r2SCAN meta-GGA gives a Ba3Ag4Au4(110) slab [Immm, no. 71] an E_vac − EF of 2.9 eV. r2SCAN meta-GGA predicts that Ca2IrO4 [P-62m, no. 189] (remark: only rough, in a semimetal) has a middle principal plasma frequency normalised by the highest of 0.27. PBEsol+DMFT at 600 K with no U on the anions, paramagnetic, at long wavelengths predicts that Fe2O(PO4) [C2/c, no. 15] (remark: with a gap that is probably too wide) has a long-wavelength index of refraction from dynamical mean-field theory of 1.77. HSE06 hybrid DFT gives Sr6HfO8 [Fm-3m] a Δn at 193 nm (HSE06 bands) of 0.000 and a HSE06 refractive index at 193 nm of 2.09. r2SCAN meta-GGA predicts that a Ti2MnBe(111) slab [Fm-3m, no. 225] (no spin) has a surface energy γ of 2.5 J m⁻². r2SCAN+U, with HSE06's ε∞ gives MnTiO3 [R3c] a highest zone-centre vibrational frequency including the LO shift of 788 cm⁻¹ and a maximum refractive index n over all polarization directions of 2.33. r2SCAN+rVV10 predicts that CIPS (CuInP2S6) has an incompressibility of 34 GPa. r2SCAN meta-GGA predicts that Zr6ON [R32, no. 155] has a D_calc of 6.61 g cm⁻³, an energy above the lowest-energy combination of other phases of 6 meV/atom, an atomisation energy per atom of 6.50 eV/atom and a Fermi-level density of states of 0.72 per eV per atom. HSE06 hybrid DFT predicts that BaBAsO5 [P3121, no. 152] has a V/N of 14 Å3/atom. Experimentally, BaBAsO5 (P31) has a volume of 13.54 Å³/atom (diffraction). r2SCAN+rVV10 gives a NaSi(100) slab [C2/c, no. 15] a surface energy γ of 0.3 J m⁻². an optimally tuned hybrid (PBE-based) gives SrSmAlO4 [I4mm, no. 107] (remark: 4f levels left out) a calculated Eg,dir − Eg,fund (OT hybrid functional) of 0.28 eV, an optimally tuned αSR of 27.3 % and a quadratic spread of the Wannier function used to tune the functional of 1.31 Å². DFT (PBEsol) predicts that Pd4Cu3Al2 [I4/mmm, no. 139] has a D_calc of 9.38 g cm⁻³, an energy above the lowest-energy combination of other phases of 39 meV/atom and a Fermi-level density of states of 0.31 per eV per atom.